Computed values

When HfZr3O8 in C2/m is calculated with PET-OMat-S+D3(BJ) (machine-learned potential), the V/N is 12.8 Å^3/atom.

When PbSn in I-4m2 is calculated with DFT-PBE, the V/N is 30.9 Å^3/atom.

When Si3CGe2 in I-4m2 is calculated with DFT-PBE, the V/N is 17.6 Å^3/atom.

We ran Stillinger-Weber (force field) on Zn4Se3Te in Cm (+3% uniaxial strain along [010]) and found that its V/N is 24.6 Å^3/atom.

When Na2CaOF2 in P4/mmm (+1% biaxial strain in the (001) plane) is calculated with DFT-PBE, the V/N is 17.3 Å^3/atom.

When Ca2TiPtO6 in C2/m (-1% biaxial strain in the (010) plane) is calculated with DFT-PBEsol, the V/N is 10.9 Å^3/atom.

When KPb2PCl2 in P-6m2 (at 2 GPa) is calculated with PBE+D3(BJ), the V/N is 27.4 Å^3/atom.

When Cs2AuInBr6 in Fm-3m (at 1 GPa) is calculated with rev-vdW-DF2, the V/N is 32.9 Å^3/atom.

We ran Tersoff (force field) on SiGe in Pmma and found that its V/N is 21.3 Å^3/atom.

When Zr2TiN3 in Immm is calculated with DFT-PBEsol, the V/N is 11.1 Å^3/atom.

When SrAuBi in P63/mmc is calculated with DFT-PBE, the V/N is 30.8 Å^3/atom. Measurements on it find a volume of 28.80 Å³/atom (diffraction).

When Zn2VGe2 in Imm2 is calculated with DFT-PBEsol, the V/N is 16.7 Å^3/atom.

We ran DFT-PBE on trigonal Te in P3121 and found that its V/N is 35.1 Å^3/atom. In experiments on it, the volume is 33.77 Å³/atom (diffraction).

We ran PBE+D3(BJ) on BiSbS3 in R3m and found that its V/N is 24.6 Å^3/atom.

When LiBaBi in P-6m2 is calculated with MS2, the V/N is 33.2 Å^3/atom.

When HfZr2TaMo2 in Imm2 (+1.5% biaxial strain in the (001) plane) is calculated with DFT-PBEsol, the V/N is 19.2 Å^3/atom.

We ran PET-OMat-S (machine-learned potential) on LaSbTe in P4/nmm (+0.8% biaxial strain in the (110) plane) and found that its V/N is 31.8 Å^3/atom.

When SnGe in F-43m (+1.5% biaxial strain in the (001) plane) is calculated with PET-OMAD-S (machine-learned potential), the V/N is 28.9 Å^3/atom.

We ran SevenNet-l3i5 (machine-learned potential) on CdIn2SnO6 in P-6m2 and found that its V/N is 14.3 Å^3/atom.

We ran PET-OMAD-S (machine-learned potential) on willemite-II Si3N4 and found that its V/N is 9.6 Å^3/atom. In experiments on Si3N4 (P63/m), the volume is 10.40 Å³/atom (295 K, diffraction).

When Ga3AlP4 in Cm (+2% biaxial strain in the (010) plane) is calculated with DFT-r2SCAN, the V/N is 20.9 Å^3/atom.

We ran PET-OMAD-S (machine-learned potential) on FeB4 in Pnnm (+3% biaxial strain in the (010) plane) and found that its V/N is 7.4 Å^3/atom. In the lab, unstrained FeB4 (Pnnm) shows a volume of 7.28 Å³/atom (diffraction).

When hcp Pb in P63/mmc is calculated with DFT-PBE, the V/N is 31.8 Å^3/atom. Measurements on it find a volume of 29.31 Å³/atom (diffraction).

We ran PET-OMat-S (machine-learned potential) on Cu3CoN in R3m and found that its V/N is 11.6 Å^3/atom.